Computed values

rSCAN run on dolomite-type CaB2SnO6 finished: calculated band gap = 4.73 eV
PBE run on CdHgZn2S4 in Cm, monoclinic, under biaxial strain of -1.2% in the (010) plane finished: calculated band gap = 0.85 eV
PBEsol run on B1 magnesium oxide, under an applied pressure of 9 GPa finished: calculated band gap = 5.18 eV; vs experiment: MgO (rocksalt, Fm-3m) at ambient pressure: band gap 7.67 eV (direct)
LAK run on W3GeSi5 in Fmm2, orthorhombic, uniaxially strained by -1% along [001] finished: calculated band gap = 0.00 eV
revPBE+D3 run on cubic cesium silver indium chloride finished: calculated band gap = 1.09 eV
PBEsol run on Ge2SeTe in R-3m, rhombohedral, under an applied pressure of 1 GPa (remark: doubtful: the gap is so narrow that the bands may be crossed or inverted) finished: calculated band gap = 0.05 eV
HSE03 run on ZnTlGaO4 in R3m, rhombohedral, uniaxially strained by +1% along [11-20] finished: calculated band gap = 1.53 eV
RPBE run on Ba2ZrSnO6 in Fm-3m, -1% biaxial strain in the (001) plane finished: calculated band gap = 3.75 eV; vs experiment: unstrained BaZr0.5Sn0.5O3 (alloy, Pm-3m): band gap 4.2 eV (UV-vis diffuse reflectance at room temperature)
r²SCAN+D4 run on silver gallium oxide in P4/mmm, tetragonal finished: calculated band gap = 0.00 eV; vs experiment: AgGaO2 (3-layer polytype, R-3m): band gap 2.5 eV (powder, diffuse reflectance)
GW (G0W0@PBE) run on ScGaN2 in P3m1, trigonal, same cell size and shape as ScAlN2 finished: calculated band gap = 3.18 eV
r2SCAN run on platinum dialuminide in I4/mmm, tetragonal, under biaxial strain of -2% in the (001) plane finished: calculated band gap = 0.00 eV; vs experiment: unstrained PtAl2 (Fm-3m): band gap 0 eV (a metal, no gap)
r2SCAN run on B4NP2As in Amm2, orthorhombic, under an applied pressure of 8 GPa (remark: doubtful: the gap is so narrow that the bands may be crossed or inverted) finished: calculated band gap = 0.12 eV
PBE run on Sc2Ni2Sn in P4/mbm, tetragonal, uniaxially strained by -1.5% along [001] finished: calculated band gap = 0.00 eV
PBE run on W2Se3Te, sheet, +2.25% uniaxial strain in its plane, at right angles to a shortest lattice vector finished: calculated band gap = 1.29 eV
PBE run on MgZnSe2 in P3m1, trigonal, ε = +2.25% along [0001], all other strain components zero finished: calculated band gap = 1.47 eV
PBEsol run on NbMoN2 in P-6m2, hexagonal, +2% biaxial strain in (0001), no Poisson relaxation finished: calculated band gap = 0.00 eV
r²SCANh run on BaSr2O3 in P-3m1, trigonal, ordered P-3m1 structure with 33% unlike-atom pairs finished: calculated band gap = 3.95 eV
r2SCAN run on W3MoSe6Te2 in Pm, monoclinic finished: calculated band gap = 0.97 eV
PBE+D3(BJ) run on kieserite-type MgH2SeO5 in C2/c, monoclinic finished: calculated band gap = 3.27 eV
PBE run on NbMoO5 in Amm2, orthorhombic finished: calculated band gap = 0.00 eV
HSEsol run on TlVC2 in R3m, rhombohedral finished: calculated band gap = 0.68 eV
HSE06@PBE run on GaAlN2 in P3m1, trigonal, ordered P3m1 structure with 12% unlike-atom pairs finished: calculated band gap = 3.77 eV
HSE06@PBE run on HfGe2SiO8 in P3, trigonal finished: calculated band gap = 5.40 eV
WC run on CdZn9 in Amm2, orthorhombic, under biaxial strain of +1.5% in the (001) plane finished: calculated band gap = 0.00 eV